DFT results

Compound, Space group, Case, experimental value, Functional, Lattice thermal conductivity along c at 300 K by the Boltzmann equation in r2SCAN [W/(m K)]
SrCd2Sb2, P-3m1, temperature: 300, "thermal conductivity = 2 W/(m K) (polycrystal, 300 K, less the electrons' part)", r²SCAN+rVV10, 1.95
LaScP2O2N4, C2/c, temperature: 300, -, r²SCAN, 12.34
BiCd2SbI4, P2/m, temperature: 300, -, r²SCAN+rVV10, 0.28
HgHf2Zr3Ta2O16, P1, temperature: 300, -, r²SCAN, 4.68
Al4Si3O12, I-42d, temperature: 300, -, r²SCAN, 16.22
BiRhSe, Pbca, temperature: 300, -, r²SCAN+rVV10, 9.18
ZnBe31O32, I-4m2, temperature: 300, -, r²SCAN, 110.44
Mg4ZrN4, Cmcm, temperature: 300, -, r²SCAN, 21.98